DFT results

When CoCl2 (R-3m) is measured, the optical gap is 3.35 eV (single crystal, charge-transfer absorption edge).
Task: estimate the r²SCAN+SOC result for CoCl2 (cobaltous chloride) (space group P-3m1).
Answer: computed band gap 1.5 eV

Task: estimate the TM result for Hf3NbN (space group Pm-3m).
Answer: volume 17 Å³/atom

Q: What does DFT (r2SCAN) give for Ra4 Sr1 Te5 (space group R-3m) (keeping the Ba4SrTe5 lattice)?
A: The electron effective mass is 0.37 m_e.

Q: What does DFT (r2SCAN) give for Bi2 Rb2 Sc2 Te1 (space group I4/mmm) (keeping the Rb2Sc2Bi2Se lattice)?
A: The mean distance to the nearest neighbour is 3.018 Å and the mean distance from the Te site to its 4 nearest neighbours is 2.561 Å.

Q: What does hybrid DFT (HSE06) give for Cu2 S2 Se2 Si1 Zn1 (space group Fmm2)?
A: The computed smallest direct gap is 2.008 eV.

Q: What does DFT (LDA) give for ordered Ge0.875Sn0.125 (space group P-43m)?
A: The volume is 23 Å³/atom.

Task: estimate the DFT (LDA) result for S1 Se1 Ti1 (space group Cc) (remark: doubtful: it includes the strain energy of another functional's geometry).
Answer: energy relative to the I212121 order -0.944 meV/atom

Task: estimate the hybrid DFT (HSE06) result for Cu7Pb (space group Fm-3m).
Answer: density of states within about 0.2 eV of the Fermi level 0.240 states/eV per atom